orthorhombic BiSbO4 in Cmmm (ε = +2.4% along [001], all other strain components zero) was studied in HSE06@PBE, where its computed band gap equals 1.65 eV.
Within PBE+D3, tetragonal Pb2CGe in P-4m2 is found to have a density of states within about 0.2 eV of the Fermi level of 0.336 states/eV per atom.
Within GGA-PBEsol, orthorhombic BaTiO3 is found to have a longest distance from O to its first shell of neighbours of 1.988 Å.
Within EAM (force field), orthorhombic Fe3CoPd3Ni5 in Pmm2 is found to have a shear modulus (Hill average) of 52.10 GPa, a Young's modulus (Hill average) of 140.2 GPa, a Poisson's ratio (Hill average) of 0.346, a longitudinal speed of sound in a polycrystal of 4.826 km/s, a transverse speed of sound in a polycrystal of 2.344 km/s and an elastic Debye temperature of 340.2 K.
Nb2SSe3 in P-6m2 was studied in GGA-PBE (remark: doubtful: it includes the strain energy of another functional's geometry), where its formation energy equals -0.88 eV/atom.
trigonal ordered Sn0.125Si0.875C in P3m1 was studied in revPBE, where its mean electron effective mass equals 0.38 m_e.
Within GGA-PBE, MgZn7O8 in Pm (+1.6% uniaxial strain along [010]) is found to have a lattice constant a of 5.638 Å, a lattice constant b of 3.338 Å, a lattice constant c of 10.51 Å, a density of 5.120 g/cm³, a mean distance to the nearest neighbour of 1.999 Å and a shortest distance from Mg to its first shell of neighbours of 1.986 Å.
Within EAM (force field), hexagonal Fe3Pd in P-6m2 is found to have a volume of 12.7 Å³/atom. As measured, Fe3Pd (Pm-3m) has a volume of 13.91 Å³/atom (diffraction).
Within PBE+U, Mn2ZrTiO6 in R3 (remark: doubtful) is found to have a mean electron effective mass of 2.26 m_e.
tetragonal Li2VSe2 in P-4m2 (AFM, alternating (001) planes) was studied in GGA-PBEsol, where its density equals 3.601 g/cm³ and its mean distance to the nearest neighbour equals 2.525 Å.
tetragonal ordered Hf0.5Zr0.5O2 in P-4m2 ((001) in-plane biaxial strain of +1.5%, no out-of-plane cell relaxation) was studied in GGA-PBEsol, where its computed band gap equals 4.00 eV.
Within GGA-PBE, hexagonal VNbC2 in P-6m2 (external pressure of 10 GPa) is found to have a lattice constant a of 2.924 Å, a lattice constant c of 5.481 Å, a density of 6.868 g/cm³, a mean distance to the nearest neighbour of 2.148 Å, a shortest distance from V to its first shell of neighbours of 2.120 Å and a longest distance from V to its first shell of neighbours of 2.120 Å.
Within HSE06@PBE, orthorhombic Ga2B2N3As in Pmm2 (external pressure of 4 GPa) is found to have a computed band gap of 1.16 eV.
trigonal AgScO2 in P3m1 was studied in r2SCAN meta-GGA, where its mean electron effective mass equals 0.48 m_e.
Bi4P2Te5Se in P3m1 (+1% biaxial strain in the (10-10) plane) was studied in MACE-MPA-0 (machine-learned potential), where its volume equals 33.0 Å³/atom.
Within PBE+D2, rutile VO2 in P42/mnm is found to have a net magnetic moment of 0.33 μB/atom.